In the lab, undoped LiO (P63/mmc) shows an optical gap of 3.0 eV (powder, 295 K, UV/Vis diffuse reflectance). We ran DFT (LDA) on a neutral oxygen vacancy defect (VO) in hexagonal dilithium peroxide (32-atom cell) and found that its calculated largest energy gap near the Fermi level is 2.024 eV and its calculated HOMO-LUMO gap is 2.024 eV. When ordered Hf0.25Zr0.5Ti0.25O2 [Pm] is calculated with mBJ, the calculated largest energy gap near the Fermi level is 4.055 eV and the calculated HOMO-LUMO gap is 4.055 eV. When Mg6S2Se3Te [P3m1] is calculated with r²SCAN0, the calculated largest energy gap near the Fermi level is 3.319 eV and the calculated HOMO-LUMO gap is 3.319 eV. We ran HSE06+D4 on aluminum trichloride (AlCl3) [C2/m] (under +2.4% of biaxial strain in the (001) plane) and found that its calculated largest energy gap near the Fermi level is 6.514 eV and its calculated HOMO-LUMO gap is 6.514 eV.